compound	space group	system	theory	remark	result	expt.
VRb<sub>2</sub>PAs	Immm	under 1.5 GPa	PET-OMat-S (machine-learned potential)	-	volume 27.8 Å³/atom	-
SnBi<sub>2</sub>FeO<sub>6</sub>	Cm	-	DFT-LDA	not the ground state	magnetization M 0.41 μB/atom	-
Zn<sub>3</sub>CdS<sub>4</sub>	P3m1	+1.5% biaxial strain in (10-10), no Poisson relaxation	DFT-LDA	-	calculated VBM–CBM gap 1.54 eV	Cd0.25Zn0.75S (alloy, P63mc): band gap = 3.2 eV (film, optical absorption)
Ni<sub>13</sub>Gd<sub>4</sub>B<sub>4</sub>	Cmmm	-	PBE+U	-	volume 13.6 Å³/atom	-
InGaSe2	R3m	-	PET-OMAD-S+D3(BJ) (machine-learned potential)	-	volume 25.0 Å³/atom	-
SiGe5N8	Pm	-1% uniaxial strain along [010]	HSE06@PBE	-	calculated VBM–CBM gap 4.05 eV	-
WMoS4	Cm	-1.2% biaxial strain in the (100) plane	r2SCAN+D3(BJ)	doubtful	CBM effective mass 0.58 m0	-
zinc-blende GaN	F-43m	-	HSE06 hybrid DFT	-	calculated direct band gap 3.048 eV	band gap = 3.3 eV (cubic)
Ga<sub>3</sub>PAsSb	Imm2	-	GGA-PBEsol	doubtful: the gap is so narrow that the bands may be inverted	CBM effective mass 0.03 m0	-
β-quartz silicon dioxide	-	uniaxial [1-100] strain of +4.5%, laterally clamped	CHGNet 0.3.0 (machine-learned potential)	-	total energy per atom referenced to zero strain 16.35 meV atom⁻¹; uniaxial stress σ (positive in tension) 8.246 GPa	-
SiBiI	P3m1	-	rev-vdW-DF2	-	formation enthalpy 0.11 eV per atom	-
B<sub>6</sub>PSb<sub>5</sub>	P3m1	-	DFT-LDA	-	CBM effective mass 0.38 m0	-